Computed values

formula & space group & system & theory & volume [Å³ per atom] & lab value \\
\hline
cubic Ca₂PtAu & Fm3̄m, #225 & - & hybrid DFT (HSE06) & 22.8 & - \\
tetragonal RbIn₄ & I4/mmm, #139 & - & DFT (PBEsol) & 30.1 & - \\
HP-bismuth oxide & - & (0001) in-plane biaxial strain of +1.6% & r2SCAN0+SOC & 16.5 & unstrained Bi2O3 (P-421c): volume = 16.88 Å³/atom (diffraction) \\
LaZnInGa2 & Imm2 & - & DFT (r2SCAN) & 21.5 & - \\
AgMgSn & I4mm & - & DFT-LDA & 20.1 & - \\
γ-indium monoselenide & R3m, #160 & - & PET-OMAD-S+D3(BJ) (machine-learned potential) & 27.3 & - \\
tetragonal W₂TaAl & P4₂/mmc, #131 & - & PET-OMAD-S (machine-learned potential) & 15.8 & - \\
trigonal Ru₂CuAl₉ & P3̄m1, #164 & - & WC & 14.4 & - \\
cubic Zn₂Ge & Fm3̄m, #225 & - & WC & 17.6 & - \\
rhombohedral LaInTe₂ & R3m, #160 & -2% strain applied along the [112̄0] axis & DFT (r2SCAN) & 37.9 & - \\
tetragonal MoPd₄ & I4/m, #87 & (001) in-plane biaxial strain of +3% & DFT-LDA & 14.5 & - \\
rock-salt VC & Fm-3m & - & DFT (r2SCAN) & 8.9 & volume = 9.14 Å³/atom (diffraction) \\
tetragonal Sc₃In₂Al & P4/mmm, #123 & - & DFT (r2SCAN) & 21.3 & - \\
trigonal Zr₃V₂CN₄ & P3m1, #156 & - & DFT (PBEsol) & 10.7 & - \\
Mg2CdZn2O5 & R3m & - & PBEsol0 & 12.3 & - \\
Cd3HgSe4 & I-42m & - & DFT (r2SCAN) & 29.0 & - \\
Ba2InO3F & P4/nmm & +1% biaxial strain in the (001) plane & PET-OMAD-S (machine-learned potential) & 17.3 & - \\
rhombohedral Zr₂AlC & R3m, #160 & - & r2SCAN+SOC & 17.4 & - \\
hexagonal indium monosulfide & P6₃/mmc, #194 & - & r2SCAN+D3(BJ) & 26.4 & InS (Pnnm): volume = 23.29 Å³/atom (diffraction) \\
Pt5SnP & P4/mmm & - & DFT (r2SCAN) & 15.9 & - \\
orthorhombic zinc silicate & Cmc2₁, #36 & - & hybrid DFT (HSE06) & 9.0 & Zn2SiO4 (R-3): volume = 12.42 Å³/atom (diffraction) \\
orthorhombic In₃SbP₃As & Amm2, #38 & - & DFT (r2SCAN) & 25.9 & - \\
tetragonal VIr₂Rh & P4/mmm, #123 & (110) in-plane biaxial strain of -2% & optB88-vdW & 13.6 & - \\
RbAuSeO2 & C2/c & - & DFT (PBEsol) & 22.2 & - \\